Simulation summary

Within r²SCAN, tetragonal La3ZrZn4 (P4/mmm, No. 123) is found to have a volume of 24.1 Å³/atom.
Within r²SCAN+U, cubic Sr4CrNb3O12 (Im-3m, No. 229) is found to have a volume of 12.8 Å³/atom.
Within r²SCAN+rVV10, monoclinic C10H12Cl2N2 (P21/c, No. 14) is found to have a volume of 9.9 Å³/atom.
Within r²SCAN, orthorhombic TaSnSb (Fddd, No. 70) is found to have a volume of 22.1 Å³/atom.
Within r²SCAN, hexagonal YbPtP (P-6m2, No. 187) is found to have a volume of 19.1 Å³/atom.
C10H10FeN12O2 (P21/c) was studied in r²SCAN+rVV10, where its volume equals 9.3 Å³/atom.
Within r²SCAN, Pd2AuSn2 (P3m1) is found to have a volume of 19.5 Å³/atom.
BaCu2As2 (P4/mmm) was studied in r²SCAN, where its volume equals 20.9 Å³/atom.
orthorhombic BeCoSi2O6 (Ibam, No. 72) was studied in r²SCAN+U, where its volume equals 12.3 Å³/atom.
Sr3PtGa2 (Pnma) was studied in r²SCAN, where its volume equals 30.6 Å³/atom.
rhombohedral Na3HoBr6 (R3, No. 146) was studied in r²SCAN+rVV10, where its volume equals 29.8 Å³/atom.
Ti2Cu2Ga (P4/mbm) was studied in r²SCAN, where its volume equals 14.5 Å³/atom.
hexagonal Sc2CBi (P63/mmc, No. 194) was studied in r²SCAN, where its volume equals 18.8 Å³/atom.
Within r²SCAN+rVV10, monoclinic C5H8N4O (P21/c, No. 14) is found to have a volume of 9.2 Å³/atom. Measurements on it find a volume of 9.65 Å³/atom (123 K, diffraction).
Within r²SCAN, tetragonal Pt5GaSi (P4/mmm, No. 123) is found to have a volume of 15.2 Å³/atom.
orthorhombic TaMoCo (Ima2, No. 46) was studied in r²SCAN, where its volume equals 14.6 Å³/atom.
monoclinic CaCuF5 (P21/c, No. 14) was studied in r²SCAN, where its volume equals 13.5 Å³/atom.
tetragonal cobalt(II) sulfide (P4/nmm, No. 129) was studied in r²SCAN+rVV10, where its volume equals 15.7 Å³/atom. When CoS (P63/mmc) is measured, the volume is 12.66 Å³/atom (diffraction).
Within r²SCAN, orthorhombic EuAu (Pnma, No. 62) is found to have a volume of 27.1 Å³/atom.
Within r²SCAN, tetragonal Pd2TiSn (P4/mmm, No. 123) is found to have a volume of 17.0 Å³/atom.
Within r²SCAN, orthorhombic Mg5GaAl2 (Cmcm, No. 63) is found to have a volume of 19.9 Å³/atom.
tetragonal In3I2Cl (I4/mmm, No. 139) was studied in r²SCAN+rVV10, where its volume equals 37.7 Å³/atom.
monoclinic Cu2FeF6 (P21/c, No. 14) was studied in r²SCAN+U, where its volume equals 12.3 Å³/atom.
Within r²SCAN, RaTi(BO3)2 (R-3m) is found to have a volume of 12.3 Å³/atom.